Computed values

Q: What does HSE06+D3(BJ) give for O2 Sn1 [P-3m1, no. 164]?
A: The V/N is 13.0 Å³/atom.
In experiments on O2 Sn1 (P42/mnm), the volume is 11.92 Å³/atom (diffraction).

Q: What does SCAN give for Ge3 Si1 W2 [Amm2, no. 38]?
A: The D(E) averaged from about 0.2 eV below to about 0.2 eV above E_F is 0.138 states/eV per atom.

Task: estimate the r²SCAN+SOC result for B1 In3 N1 Sb3 [R3m, no. 160].
Answer: V/N 25.2 Å³/atom

Q: What does DFT-LDA give for I1 Na1 Sr1 Te1 [R3m, no. 160]?
A: The hole conductivity effective mass (directional harmonic mean) is 0.765 m₀.

Q: What does r2SCAN meta-GGA give for Al3 Bi5 Ga2 [I-4m2, no. 119] (with the lattice vectors of Ga2Al3Sb5) (remark: doubtful: the gap is so narrow that the bands may be crossed or inverted)?
A: The computed minimum direct band gap is 0.021 eV.

Task: estimate the MACE-MPA-0 (machine-learned potential) result for Cd2HgZnS3Se [Pm].
Answer: modulus of rigidity (Hill average) 16.20 GPa, modulus of elasticity (Hill average) 43.79 GPa, highest Γ-point phonon frequency of the simulation cell 271.4 1/cm, Cd3ZnS3Se–Hg3ZnS3Se mixing energy (Pm endmembers as reference) 2.233 meV atom⁻¹, Poisson's ratio (Voigt–Reuss–Hill average) 0.351 and polycrystalline longitudinal elastic wave velocity v_l 3.627 km/s

Task: estimate the PET-MAD-S 1.6+D3(BJ) (machine-learned potential) result for As1 Cl1 Te1 [P6_3mc, no. 186] (uniaxially strained by +1.2% along [1-100]) (remark: without LO-TO splitting).
Answer: highest Γ-point phonon frequency 270 1/cm

Q: What does HSE06 hybrid DFT give for Ge5 O3 Zr1 [P31m, no. 157]?
A: The D(E) averaged from about 0.2 eV below to about 0.2 eV above E_F is 0.328 states/eV per atom.

Task: estimate the SevenNet-0+D3(BJ) (machine-learned potential) result for Hf1 O6 Sb1 Sc1 [P312, no. 149].
Answer: lowest q = 0 optical phonon frequency ν_opt (minus sign if imaginary) 78.27 1/cm

Q: What does r2SCAN meta-GGA give for La1 Mg2 Pd2 [I4/mmm, no. 139]?
A: The density is 6.187 g/cm³, the mean NN distance is 2.817 angstrom, the cell length a is 4.166 angstrom, the cell length c is 12.38 angstrom and the average of the 5 shortest interatomic distances from the Pd site is 2.713 angstrom.

Q: What does WC give for LiBaScAs2 [I-4m2] (on the lattice of LiBaScP2)?
A: The computed band-gap energy is 0.52 eV.

Q: What does HSE06 hybrid DFT give for B1 N1 [Fmm2, no. 42] (strained +6.75% in shear between [001] and [100])?
A: The computed minimum direct band gap is 5.920 eV.
Measurements on B1 N1 (hexagonal (layered), P63/mmc) find a smallest direct gap of 6.42 eV (film, 300 K, photocurrent excitation spectroscopy).

Q: What does PET-OMat-S+D3(BJ) (machine-learned potential) give for Cu1 N2 P1 [I-42d, no. 122] (-1.6% equibiaxial strain in (110))?
A: The V/N is 9.3 Å³/atom.

Q: What does r2SCAN meta-GGA give for Ba2 Br3 H3 O3 Sr1 [R3, no. 146] (uniaxially strained by -1% along [11-20])?
A: The V/N is 21.2 Å³/atom.

Q: What does PET-MAD-S 1.6 (machine-learned potential) give for Ge4 Hf1 Ni4 Ti2 Zr1 [Pm, no. 6] (strained +2.25% in shear between [010] and [001])?
A: The lowest q = 0 optical phonon frequency ν_opt (minus sign if imaginary) is 108.5 1/cm.

Q: What does DFT (PBEsol) give for Ag1 Cu8 [I4/mmm, no. 139] (+2.4% (001) biaxial strain, out-of-plane dimension fixed) (remark: without LO-TO splitting)?
A: The highest Γ-point phonon frequency is 233 1/cm.

Task: estimate the PET-OMat-S (machine-learned potential) result for Lu2InS [R-3m].
Answer: bulk modulus B 72 GPa

Q: What does HSE06 hybrid DFT give for Bi2 Ca2 O2 Sr3 [P-4m2, no. 115]?
A: The lowest q = 0 optical phonon frequency ν_opt (minus sign if imaginary) is -54.32 1/cm.

Task: estimate the r2SCAN meta-GGA result for stannite Cu2ZnGeSe4 [I-42m, no. 121] (-2% equibiaxial strain in (001)).
Answer: V/N 21.4 Å³/atom
When unstrained Cu2ZnGeSe4 (I-42m) is measured, the volume is 21.73 Å³/atom (diffraction).

Q: What does DFT-LDA give for Ge1 Si9 Sn2 [P3m1, no. 156] (uniaxially strained by +2.4% along [0001])?
A: The D(E) averaged from about 0.4 eV below to about 0.4 eV above E_F is 0.141 states/eV per atom.

Task: estimate the PET-OMat-S (machine-learned potential) result for SrMg2N2 [P-3m1] (+1.5% uniaxial strain along [1-100], other dimensions held).
Answer: strain energy E_s 1.934 meV atom⁻¹ and uniaxial stress σ (positive in tension) 2.768 GPa

Task: estimate the SevenNet-0 (machine-learned potential) result for YSc2InN4 [Pmm2].
Answer: modulus of rigidity (Hill average) 89.82 GPa, modulus of elasticity (Hill average) 230.7 GPa, Poisson's ratio (Voigt–Reuss–Hill average) 0.284, polycrystalline longitudinal elastic wave velocity v_l 7.235 km/s, speed of sound (shear waves, polycrystal) 3.973 km/s and elastic Debye temperature θ_D 564.3 K

Task: estimate the BLYP result for Ba1 O6 Ta2 [P-31m, no. 162] (+0.8% equibiaxial strain in (0001)).
Answer: computed minimum direct band gap 4.080 eV
In the lab, unstrained Ba1 O6 Ta2 (tetragonal, P4/mbm) shows a band gap of 3.8 eV.

Task: estimate the SOGGA result for Mo1 Nb3 Ru2 [Cmmm, no. 65] (-0.75% equibiaxial strain in (001)).
Answer: D(E) averaged from about 0.2 eV below to about 0.2 eV above E_F 0.719 states/eV per atom, strain energy E_s 2.549 meV atom⁻¹ and direction-averaged in-plane stress σ_ip (positive for tension) -2.991 GPa

Task: estimate the PET-MAD-S 1.6 (machine-learned potential) result for Cs2 S1 Se4 Te1 V2 [P1, no. 1].
Answer: lowest q = 0 optical phonon frequency ν_opt (minus sign if imaginary) 36.23 1/cm

Q: What does r²SCAN+SOC give for Au1 Cu2 Pd1 Pt1 [Cm, no. 8]?
A: The D(E) averaged from about 0.2 eV below to about 0.2 eV above E_F is 0.432 states/eV per atom.

Q: What does DFT (PBEsol) give for ZrTiCu2Si4 [P4mm]?
A: The ρ(300 K) is 28.7 μΩ-cm.

Q: What does PET-MAD-S 1.6 (machine-learned potential) give for Al1 N1 [F-43m, no. 216] (at 3 GPa)?
A: The mean κ_lat (T = 300 K) is 319.9 W/(m K) and the directionally averaged lattice thermal conductivity at 300 K without isotope scattering is 320.4 W/(m K).
Experiment gives Al1 N1 (wurtzite, P63mc) at ambient pressure a thermal conductivity of 180 W/(m K) (ceramic).

Task: estimate the MACE-MPA-0 (machine-learned potential) result for Cu1 Pd2 Sn4 [R-3m, no. 166] (-1.6% equibiaxial strain in (10-10)).
Answer: lowest q = 0 optical phonon frequency ν_opt (minus sign if imaginary) 46.48 1/cm

Task: estimate the DFT (PBEsol) result for Ca2Pd3Au [R-3m] (remark: without LO-TO splitting).
Answer: highest Γ-point phonon frequency 244 1/cm

Q: What does DFT (PBEsol) give for 15R-ZnS [R3m] (+1.6% biaxial strain in the (0001) plane, other dimensions held) (remark: without LO-TO splitting)?
A: The highest Γ-point phonon frequency is 327 1/cm.
Experiment gives unstrained ZnS (F-43m) a highest zone-centre phonon of 277 cm⁻¹ (Raman scattering at room temperature).

Task: estimate the r2SCAN meta-GGA result for Li2SiSe3 [Cc] (remark: doubtful).
Answer: hole conductivity effective mass (directional harmonic mean) 0.754 m₀